## Ti2WCu (space group No. 225)
DFT-LDA results
heat of formation: -0.06 eV per atom

## KCdP (space group No. 129)
DFT (PBEsol) results
remark: without LO-TO splitting
top zone-centre optical mode: 254 cm-1

## TaPt (space group No. 129), +3% biaxial strain in the (100) plane
DFT (r2SCAN) results
remark: without LO-TO splitting
top zone-centre optical mode: 180 cm-1

## PtNiSi (space group No. 156)
DFT (PBEsol) results
resistivity ρ at 300 K: 11.3 μΩ-cm
measured: PtNiSi (P-62m): resistivity = 273 μΩ cm (polycrystal, 300 K, four-probe)

## B19 VPt (space group Pmma)
optB88-vdW results
volume: 14.3 Å3/atom
measured: VPt (P4/mmm): volume = 14.08 Å³/atom (diffraction)

## ZrTi2Ru3 (space group P4/mmm)
hybrid DFT (HSE06) results
volume: 15.2 Å3/atom

## tetragonal barium molybdate, +1.5% biaxial strain in the (001) plane, other dimensions held
DFT (PBEsol) results
remark: without LO-TO splitting
top zone-centre optical mode: 885 cm-1
measured: unstrained BaMoO4 (I41/a): highest zone-centre phonon = 892 cm⁻¹ (spontaneous Raman)

## Cu2GaAlTe2Se2 (space group C2)
DFT (r2SCAN) results
direction-averaged hole mass m_h (harmonic mean): 0.265 m_e

## VNbO4 (space group Cmm2)
DFT (PBEsol) results
electronic DOS in a window of about ±0.4 eV centered on the Fermi energy: 0.525 states/eV per atom
spin polarization near the Fermi level: 74.47 %
largest local magnetic moment (spin contribution): 1.264 μ_B

## germanium disulfide (GeS2) (space group No. 141)
DFT-LDA results
volume: 19.6 Å3/atom
measured: GeS2 (I-42d): volume = 22.88 Å³/atom (diffraction)

## InGa3AlN5 (space group No. 160), +1.6% biaxial strain in the (0001) plane
PET-OMat-S (machine-learned potential) results
volume: 12.7 Å3/atom

## Ag3TaS3Se (space group No. 160)
DFT (r2SCAN) results
direction-averaged hole mass m_h (harmonic mean): 0.757 m_e

## In3AlBi4 (space group No. 160)
optB88-vdW results
electronic DOS in a window of about ±0.2 eV centered on the Fermi energy: 0.095 states/eV per atom

## Zr4CoNi (space group I422)
mBEEF results
volume: 17.9 Å3/atom

## GeSiC2 (space group No. 187), +0.5% uniaxial strain along [11-20]
r2SCAN+D3(BJ) results
volume: 15.0 Å3/atom

## Na3MoO3F3 (space group No. 146), -3% biaxial strain in the (0001) plane
DFT (r2SCAN) results
cell length a: 5.423 Å
lattice constant c: 14.96 Å
density: 3.528 g/cc
mean nearest-neighbor separation: 2.006 Å
shortest center-to-vertex distance in the Na coordination polyhedron: 2.201 Å
distance from Na to its farthest first-shell neighbor: 2.397 Å
measured: unstrained Na3MoO3F3 (R3): a = 5.631, c = 14.546 Å (diffraction)

## Li2MgZnSb2 (space group No. 115)
SOGGA results
heat of formation: -0.39 eV per atom

## Ir5Al4Ge (space group No. 123)
HISS results
volume: 13.4 Å3/atom

## WZn2Ag (space group P4/mmm)
DFT-LDA results
electronic DOS in a window of about ±0.2 eV centered on the Fermi energy: 0.303 states/eV per atom

## Cu3Sn4 (space group C2/m)
DFT-LDA results
electronic DOS in a window of about ±0.2 eV centered on the Fermi energy: 0.389 states/eV per atom

## TiNbMoGa (space group P4mm)
PET-OMat-S (machine-learned potential) results
volume: 16.4 Å3/atom

## In3Ga2Al2P7 (space group No. 160)
PET-OMAD-S+D3(BJ) (machine-learned potential) results
elastic stiffness c44: 29.74 GPa
Poisson's ratio from the Hill-averaged bulk and shear moduli: 0.304
empirically estimated Vickers hardness: 5.280 GPa
v_L (polycrystal): 5.500 km/s
transverse elastic wave velocity in the polycrystal: 2.918 km/s
elastic Debye temperature θ_D: 347.6 K

## CaAg2GeS4 (space group No. 23)
DFT (r2SCAN) results
remark: without LO-TO splitting
top zone-centre optical mode: 386 cm-1

## RaPtBr6 (space group No. 166)
SOGGA results
volume: 29.9 Å3/atom

## Rb2NaZnF6 (space group No. 225)
DFT (r2SCAN) results
cell length a: 8.413 Å
density: 4.164 g/cc
mean nearest-neighbor separation: 2.184 Å

## In3AlPNSb2 (space group No. 6)
MACE-MPA-0 (machine-learned potential) results
volume: 25.4 Å3/atom

## fcc gold
DFT (r2SCAN) results
electronic DOS in a window of about ±0.2 eV centered on the Fermi energy: 0.270 states/eV per atom
average electron speed at the Fermi level: 14.27 10⁵ m/s
isotropically averaged Drude plasma energy: 9.152 eV
directionally averaged resistivity–mean free path product: 8.495 10⁻¹⁶ Ω m²
measured: plasma energy = 9 eV

## KAg2PO3S (space group No. 8)
SevenNet-l3i5 (machine-learned potential) results
lowest zone-center optical phonon frequency (negative if imaginary): 15.25 cm-1

## silver indium telluride (AgInTe2) (space group No. 121), +1% biaxial strain in the (110) plane
DFT (PBEsol) results
remark: doubtful
static relative permittivity: 13.4
measured: unstrained AgInTe2 (I-42d): static permittivity = 8.1 (300 K, E perpendicular to [111])

## CIN (space group No. 160), at 1 GPa
HSE12 results
computed smallest direct gap: 6.122 eV

## manganese disulfide (MnS2) (space group No. 166)
r2SCAN+rVV10 results
cell length a: 3.349 Å
lattice constant c: 18.61 Å
density: 3.281 g/cc
mean nearest-neighbor separation: 2.336 Å
shortest center-to-vertex distance in the S coordination polyhedron: 2.336 Å
distance from S to its farthest first-shell neighbor: 2.336 Å
measured: MnS2 (cubic, Pa-3): density = 3.463 g/cm³

## Au2Al2Se3S (space group P1)
DFT (PBEsol) results
volume: 20.9 Å3/atom